Li4CuNCl2 (Immm) was studied in PET-OMat-S (machine-learned potential), where its wavenumber of the lowest-lying optical phonon at the Brillouin zone centre (negative if imaginary) equals 94.29 1/cm.

As measured, unstrained Ga2O3 (C2/m) has a volume of 10.44 Å³/atom (273 K, diffraction). Within r²SCAN, monoclinic Ga$_2$O$_3$ (biaxially strained by -1.5% in the (001) plane) is found to have a volume of 10.4 Å³/atom.